DFT results

- Bi4KF13 in I-4: r²SCAN with HSE06 band edges p-type doping limit above the VBM 1.30 eV, EC − EF at the n-type dopability limit 1.97 eV
- Ti2Ca3O7 in Cmc21, F atom occupying an O lattice site (F_O), 8b (0.2, 0.19, 0.52): hybrid DFT (HSE06) (+/0) defect level above the top of the valence band 4.06 eV, (+/0) defect level below the bottom of the conduction band 0.00 eV
- α-aluminum(III) oxide, Cu-La pair (Cu_i–La_Al): hybrid DFT (HSE06) (remark: La_Al–Cu_i(+4) may not be converged; another spin is within 0.1 eV) M_tot (q = +4) 1 μ_B
- collinsite (Ca2Mg(PO4)2·2H2O), Li atom occupying a Ca lattice site (Li_Ca), growth conditions most conducive to defect formation: r²SCAN with HSE06 band edges (remark: further charges may be stable) energy of formation for net charge 0 with the electron chemical potential at the VBM 1.41 eV, energy of formation for net charge -1 with the electron chemical potential at the VBM 3.23 eV
- Hf5Si3 in P63/mcm, (10-10) surface, ending in Hf over Hf and Si and, on the other side, ending in HfSi over Hf: DFT (r2SCAN) average surface formation energy 2.34 J/m², average isotropic surface stress (positive = tensile) 1.1 N/m
- VMg4O5(110) in I4/m, MgO termination above MgO and VO, from the bulk band edges: hybrid DFT (HSE06) electron affinity -0.02 eV
- Ta4ScB6(021) in Cmmm, Sc termination above Ta: DFT (r2SCAN) workfunction 3.57 eV
- CsTa3O6(SeO3)2 in P-3m1, (0001) surface, ending in half a plane of Cs over 3 O, from the bulk band edges: DFT (r2SCAN) electron affinity 2.47 eV
- B1 strontium monosulfide, interstitial H atom (H_i): hybrid DFT (HSE06) (+/−) defect level above the top of the valence band 2.24 eV, (+/−) defect level below the bottom of the conduction band 1.20 eV
- C16H16O5S in P-1, N atom occupying an O lattice site (N_O), 2i site at (0.38, 0.75, 0.55): hybrid DFT (HSE06) (0/−) defect level above the top of the valence band 2.88 eV, (0/−) defect level below the bottom of the conduction band 0.92 eV
- YRh2 in Fd-3m, (111) surface, ending in half a plane of Rh over Y: DFT (r2SCAN) workfunction 2.96 eV
- HgAg2GeTe3S(010) in Cm, Te termination above Ag: r²SCAN+rVV10 γ_surf 0.43 J/m²
- InScF4 in C2/c, F vacancy (V_F), frac. coords [0.11, 0.1, 0.94], Wyckoff symbol 8f: hybrid DFT (HSE06) (remark: further charges may be stable) (+/0) defect level above the top of the valence band 2.16 eV, (+/0) defect level below the bottom of the conduction band 1.52 eV, (0/−) defect level above the top of the valence band 2.61 eV, (0/−) defect level below the bottom of the conduction band 1.07 eV
- Sc3GaN in Pm-3m, dilute Ba solute: DFT (r2SCAN) (remark: it replaces Sc; with a chemical potential of -0.72 eV for the replaced atom) solution energy referenced to the solute's elemental chemical potential 3.03 eV
- wolframite-type InVO4 in P2/c, Sn on In's site, in the growth that favours it most: r²SCAN with HSE06 band edges (remark: further charges may be stable) defect formation enthalpy with the Fermi energy at midgap -0.62 eV
- GaN in P63mc, Pt migration by the interstitial mechanism, wurtzite, charge 0: DFT (r2SCAN) migration energy for two-dimensional diffusion in the (0 0 1) plane 1.17 eV, migration barrier ΔEm in all three dimensions (upper limit) 1.89 eV
- Al2Ca3P4(10-1) in C2/c, Al termination above CaP: DFT (r2SCAN) outward relaxation of surface Al atoms relative to the slab center -0.65 Å
- tetradymite (Bi2Te2S) in R-3m, N on Te's site, in the growth that favours it most: r²SCAN+rVV10 with HSE06 band edges energy of formation for net charge 0 with the electron chemical potential at the VBM 3.44 eV, energy of formation for net charge -1 with the electron chemical potential at the VBM 3.44 eV
- AlPd2Ti2Sb in I-42d, Ti vacancy (V_Ti), growth conditions most conducive to defect formation: r²SCAN with HSE06 band edges (remark: further charges may be stable) defect formation enthalpy with the Fermi energy at midgap 2.86 eV
- PtFe7(211) in Im-3m, half a plane of Fe termination above Fe3Pt: DFT (r2SCAN) atom-projected moment m of the Fe atoms closest to the surface 3.02 μ_B, atom-projected moment m of the Pt atoms closest to the surface 0.48 μ_B
- SnSr2SbAs(100) in P21/m, SnSb termination above Sr, from the bulk band edges: hybrid DFT (HSE06) electron affinity 3.33 eV
- La0.75Y0.25NbO4 in C2/c, random alloy: hybrid DFT (HSE06) computed band gap 5.33 eV
- Zn2SnSiP4 in I-4, (001) surface, ending in half a plane of P over ZnSi, from the bulk band edges: DFT (r2SCAN) electron affinity 4.40 eV
- Co2FeGa0.25Si0.75 in Fm-3m, random alloy: DFT (r2SCAN) mean Co–Ga NN distance 2.47 Å, mean Co–Si NN distance 2.42 Å
- α-tin(II) oxide, interstitial Cu atom (Cu_i): hybrid DFT (HSE06) (+/0) defect level above the top of the valence band 0.30 eV, (+/0) defect level below the bottom of the conduction band 0.01 eV
- cubic double perovskite OsBa2NaO6: DFT (r2SCAN) V/N 14.2 A^3/atom [measured: volume = 14.23 Å³/atom (diffraction)]
- 8H-zinc monosulfide in P63mc, S vacancy (V_S), Wyckoff site 2b, x = 1/3, y = 2/3, z = 0.47: r²SCAN with HSE06 band edges (remark: further charges may be stable) zero-phonon line for hole capture in charge state +1 2.04 eV, structural relaxation energy after a defect of charge +1 captures a hole 1.12 eV, average phonon energy ⟨ħω⟩ for hole trapping at a defect of charge +1 19 meV, HR factor S, lower limit (h⁺ capture, charge state +1) 60.4, classical barrier for nonradiative hole capture in charge state +1 0.19 eV, luminescence band maximum for radiative capture of a hole by the defect with charge +1 0.92 eV
- Ag3NSeO3(10-11) in R3c, half a plane of O termination above O and Ag, from the bulk band edges: DFT (r2SCAN) electron affinity 4.75 eV
- BaAl2O(BO3)2 in R32, Ni on Al's site: r²SCAN with HSE06 band edges unpaired-electron count n_unp at a net charge of +1 4, unpaired-electron count n_unp at a net charge of 0 3, unpaired-electron count n_unp at a net charge of -1 2, unpaired-electron count n_unp at a net charge of -2 1
- LaSi2P6 in Cmc21, N on P's site, site 4a at 0 0.16 0.72, in the growth that favours it most: r²SCAN with HSE06 band edges (remark: further charges may be stable) defect formation enthalpy with the Fermi energy at midgap 1.90 eV
- MgBa2B6O12 in R-3, F atom occupying an O lattice site (F_O), 18f site at (0.01, 0.77, 0.08), most favorable growth conditions for the defect: r²SCAN with HSE06 band edges energy of formation for net charge +1 with the electron chemical potential at the VBM -2.36 eV, energy of formation for net charge 0 with the electron chemical potential at the VBM 2.87 eV, energy of formation for net charge -1 with the electron chemical potential at the VBM 7.55 eV
- CuMgAs in P4/nmm, Li atom occupying a Mg lattice site (Li_Mg), growth conditions most conducive to defect formation: r²SCAN with HSE06 band edges (remark: Its formation energy is below zero at every Fermi level, so either the crystal takes up this defect in bulk, or a competing phase that would limit it isn't listed) defect formation enthalpy with the Fermi energy at midgap -0.34 eV